Simulation summary

compound	space group	theory	remark	net spin moment [μB per atom]	observed
inverse spinel magnesium ferrite	Imma	RPBE	-	0.00	MgFe2O4 (spinel, Fd-3m): saturation moment per atom = 0.157 μB (extrapolated to 0 K)
Pb₂MnO₄	P4̄2₁c	BLYP	in its own antiferromagnetic order	0.00	-
CeB4	P4/mbm	LAK	in its own antiferromagnetic order	0.00	-
EuSe2	I4/mcm	RPBE	-	2.33	saturation moment per atom = 2.333 μB (tetragonal, single crystal, in a saturating field, 2 K, isothermal magnetisation)
C15 GdPt₂	-	AM05	-	2.34	net moment = 2.33 μB/atom (roughly, by magnetic measurements)
Co2FeGa	Fm-3m	AM05	-	1.24	saturation moment per atom = 1.29 μB (at 4.2 or 5 K)
rutile nickel fluoride	-	r2SCAN+D4	in its own antiferromagnetic order	0.00	-
cubic cesium sodium iron chloride	-	rVV10	in its own antiferromagnetic order	0.00	-
Eu2ZnGe2OS6	P-421m	r2SCAN+rVV10	-	1.17	-
cubic potassium manganese fluoride	-	revTPSS	in its own antiferromagnetic order	0.00	-
HfAu₂	I4/mmm	revPBE+D3	-	0.00	-
NaYbP₂S₆	P1̄	revPBE	-	0.10	-